Formula  Symmetry  System  Theory  Remark  Average volume per atom [A^3/atom]  expt.
hcp Al  P63/mmc  -1.6% uniaxial strain along [0001]  r2SCAN meta-GGA  doubtful: the k-mesh, or the interpolation on it, may be too coarse  15.8  unstrained Al (Fm-3m): volume 16.41 Å³/atom (diffraction)
LuF3  P63/mmc  -  PET-MAD-S 1.6 (machine-learned potential)  -  11.0  -
Ga6AlBN4As4  P1  -1.5% biaxial strain in the (001) plane  vdW-DF2  doubtful: this method may have relaxed the cell to another structure than the given one  17.5  -
HfPt8  I4/mmm  -  BEEF-vdW  -  16.2  -
Mn2Ru3Zn  P-3m1  -  r2SCAN meta-GGA  doubtful  13.4  -
Na3Mn2BiO6  C2/m  at 15 GPa  GGA-PBEsol  -  10.7  -
Mo3MnAl2C2  P3m1  -  GGA-PBEsol  -  12.5  -
HgBe3S3Se  Pmm2  -  r2SCAN meta-GGA  -  17.6  -
YAuO2  P63/mmc  -  GGA-PBEsol  -  16.2  -
Sr2Zn3Cd5  P-4m2  -  GGA-PBEsol  -  23.5  -
TaRuCo  P63/mmc  -  GGA-PBEsol  -  13.5  -
C16H8N2  P-1  at 2 GPa  r2SCAN+D3(BJ)  -  9.0  C16H8N2 (P-1) at ambient pressure: volume 10.40 Å³/atom (293 K, diffraction)
Cd2HgS2Te  Cm  at 3 GPa  PET-OMat-S (machine-learned potential)  -  27.8  -
Al3BN2Sb2  Pm  -  DFT-LDA  -  16.0  -
α-O  C2/m  started as C2/c  rVV10  doubtful  16.9  -
LuCu5  P6/mmm  -  r2SCAN meta-GGA  -  14.2  -